DFT results

Task: estimate the r2SCAN result for GdZn3N3 in P6_3/mmc.
Answer: V/N 12.5 A^3/atom

Q: What does r2SCAN give for Ba6Sr10Ca in P-31m?
A: The V/N is 59.6 A^3/atom.

Q: What does r²SCAN+rVV10 give for C12H14Cl2N2OSZn in P-1?
A: The V/N is 10.7 A^3/atom.

Experimentally, NbF5 (C2/m) has a volume of 14.72 Å³/atom (diffraction).
Task: estimate the r²SCAN+rVV10 result for NbF5 in Pnma.
Answer: V/N 15.4 A^3/atom

Task: estimate the r²SCAN+U+rVV10 result for KLiFe2Cl8 in C2/m.
Answer: V/N 26.5 A^3/atom

Task: estimate the r2SCAN result for Au4Ga in Cmmm.
Answer: V/N 18.4 A^3/atom

Q: What does r2SCAN give for TaNb2Zn in P4mm?
A: The V/N is 17.0 A^3/atom.

Task: estimate the r2SCAN result for Y6AgAl2 in Immm.
Answer: V/N 27.9 A^3/atom